Computed values

Compound & Symmetry & Case & Theory & Remark & Result & experiment \\
\hline
O4VW & #65 & biaxial ε∥ = -2%, (001) plane & DFT-LDA & - & longest distance from V to its first shell of neighbours 1.908 Å; strain normal to the (001) plane 1.905 % & - \\
MgBrI & P3m1 & -1.6% uniaxial strain along [11-20] & PET-MAD-S 1.6+D3(BJ) (machine-learned potential) & - & energy relative to the unstrained cell 1.412 meV/atom; uniaxial stress, positive in tension -0.924 GPa & - \\
CuPt-ordered AsIn2P & - & -1% uniaxial deformation along [0001] & GFN1-xTB (tight binding) & - & volume 27.1 Å³/atom & - \\
In2GaAs3 & I-4m2 & -1.6% biaxial strain in the (001) plane & DFT (PBE) & - & lowest optical phonon at the zone centre (negative if imaginary) 48.30 cm⁻¹ & - \\
In3GaN4 & P-43m & +0.75% biaxial strain in the (001) plane & DFT (PBEsol) & - & energy relative to the unstrained cell 0.661 meV/atom; mean in-plane stress, positive in tension 1.105 GPa & - \\
AgHgPd2 & #12 & under biaxial strain of +2% in the (010) plane, other dimensions fixed & r2SCAN meta-GGA & - & density of states at the Fermi level 0.459 states/eV per atom; energy relative to the unstrained cell 11.83 meV/atom; mean in-plane stress, positive in tension 5.404 GPa & - \\
Cu3NiTi2W2 & #107 & - & DFT (PBEsol) & - & density of states within about 0.2 eV of the Fermi level 1.023 states/eV per atom & - \\
AlGa2InO6 & #8 & biaxial ε∥ = +2%, (010) plane & PBEsol+D3 & - & calculated band gap 1.82 eV & - \\
C3Nb2Ti & #164 & - & WC & - & density of states within about 0.2 eV of the Fermi level 0.341 states/eV per atom & - \\
Ru3Ir5 & Amm2 & - & DFT-LDA & doubtful: the k-mesh, or the interpolation on it, may be too coarse & density of states within about 0.2 eV of the Fermi level 0.975 states/eV per atom & - \\
Mg2O3Zn & #12 & - & r2SCAN meta-GGA & - & calculated band gap 3.88 eV & - \\
2H-SSeW & - & biaxial ε∥ = -1%, (0001) plane & GW (G0W0@PBE) & - & calculated band gap 1.16 eV & SSeW (P3m1): optical gap 1.9 eV (film, 1 layer, 0 K, photoluminescence) \\
AuSbS2 & P4mm & -1.2% uniaxial strain along [110] & PBE+D3(BJ) & without LO-TO splitting & highest zone-center phonon 330 cm-1 & - \\
ZrPt2Se6 & P-3m1 & - & GFN1-xTB (tight binding) & doubtful: it relaxed to a cell whose proportions differ from the given one's by over 8% & density of states within about 0.2 eV of the Fermi level 0.392 states/eV per atom & - \\
beta-quartz silicon(IV) oxide & - & +2% strain along [0001], no Poisson relaxation & r2SCAN meta-GGA & - & energy relative to the unstrained cell 3.151 meV/atom; uniaxial stress, positive in tension 4.154 GPa & - \\
AlInO4Sr & #160 & - & DFT (PBEsol) & - & electron effective mass 0.30 m_e & - \\